| crystal | space group | case | theory | remark | result | expt. |
|---|---|---|---|---|---|---|
| orthorhombic Ag2TeSe4 | No. 55 | Ta_{Te}, 1/4 substitution | DFT-HSE06 | doubtful: it includes the strain energy of another functional's geometry | substitution energy -2.65 eV | - |
| orthorhombic ordered PbS0.5Se0.5 | No. 47 | - | HSE03 | - | calculated widest gap near the Fermi level 0.651 eV; calculated gap between filled and empty levels 0.651 eV | PbS0.5Se0.5 (alloy, Fm-3m): band gap = 0.33 eV (300 K) |